Simulation summary

ZnCd5SeSTe4 (P3m1), 2 + 2 superlattice
functional: CAM-B3LYP
computed band gap: 4.13 eV

ZnPd4Sr2Ge3 (P-4m2)
functional: HSE03
computed band gap: 0.00 eV

Ti2AgAu (Pmm2), 1 + 1 superlattice
functional: HSE06
computed band gap: 0.00 eV

Bi2LuYO8 (C2), superlattice with a 1 + 1 repeat
functional: DD-RSH-CAM+SOC
computed band gap: 3.46 eV

M'-yttrium tantalate (P2/c)
functional: CAM-B3LYP
computed band gap: 8.95 eV
experiment: optical gap 5.1 eV (at an unstated temperature, from absorption and luminescence, on a powder)

VSe2 (P-3m1)
functional: r2SCAN+D3(BJ)
computed band gap: 0.00 eV

cubic perovskite STO
functional: LDA (VWN)
computed band gap: 1.79 eV
experiment: band gap 3.2 eV (powder, photoelectrochemical photocurrent spectrum)

SnTi6GeN2 (Amm2), superlattice with a 1 + 1 repeat
functional: HISS+SOC
computed band gap: 0.00 eV

LaFI2, two-dimensional (2D) nanosheet, bilayer, 180° twist, I on top of La
functional: rev-vdW-DF2
computed band gap: 2.58 eV

MoV2TiN2 (Imm2)
functional: PBEsol+DMFT
computed band gap: 0.00 eV

orthorhombic digallium triselenide
functional: HSE06
computed band gap: 1.56 eV
experiment: Ga2Se3 (β, Cc): band gap 1.96 eV (300 K, indirect, electroabsorption)

Ba2AgIrS4 (Amm2), 2 + 2 superlattice
functional: PBEsol
computed band gap: 0.00 eV

LuScMn2Ru2Si2Ge2 (C222), 1 + 1 superlattice
functional: HSE06
computed band gap: 0.00 eV

ZrSrN2 (R-3m)
functional: LDA
computed band gap: 0.15 eV

Pb2MgCaP4 (P2221), superlattice with a 2 + 2 repeat
functional: PBE0
remark: doubtful: differences from other cells or methods may come from unequal k-meshes, smearings or other settings
computed band gap: 1.75 eV

DyCuOSe (P4/nmm)
functional: optPBE-vdW
computed band gap: 0.00 eV

Hf4Y2C3N3 (P2/c), superlattice with a 2 + 2 repeat
functional: HSE06
computed band gap: 0.00 eV

Bi2Ga2SeS (Cm), superlattice with a 1 + 1 repeat
functional: HSEsol
computed band gap: 0.74 eV

MoMnFeGa (F-43m)
functional: OFR2
computed band gap: 0.00 eV

PtPdYb2Sb2 (Pmn21), superlattice with a 2 + 2 repeat
functional: r²SCAN
computed band gap: 0.00 eV

Au4K2AsP (Pc), superlattice with a 2 + 2 repeat
functional: HSE06
remark: doubtful
computed band gap: 1.39 eV

Fe2Mn2Sc4Si3Ge (Pm), superlattice with a 4 + 4 repeat
functional: HSE06
computed band gap: 0.00 eV

Al4Au3Sr2As (P-4m2)
functional: TM
computed band gap: 0.00 eV

VGa2PO8 (P-4), superlattice with a 1 + 1 repeat
functional: HSE06
computed band gap: 5.39 eV

Ga2WNb2Ta (P4mm), superlattice with a 2 + 2 repeat
functional: r2SCAN+rVV10
computed band gap: 0.00 eV

FeCoYSi2 (I-4m2)
functional: WC
computed band gap: 0.00 eV

MoNbB4 (P6/mmm), superlattice with a 1 + 1 repeat
functional: HSE06
computed band gap: 0.00 eV

VZn2Se2S2 (P-4), superlattice with a 2 + 2 repeat
functional: SCAN
computed band gap: 0.00 eV

Cu3CoCd4 (P4/mmm)
functional: HSEsol
computed band gap: 0.00 eV

Ta2Zn3Pt3 (Pmc21), 2 + 2 superlattice
functional: HSE06
computed band gap: 0.00 eV

disilver trioxide (Fdd2)
functional: HSE06
computed band gap: 1.72 eV

NbTaS4 (P-3m1), superlattice with a 1 + 1 repeat
functional: r²SCAN
computed band gap: 0.00 eV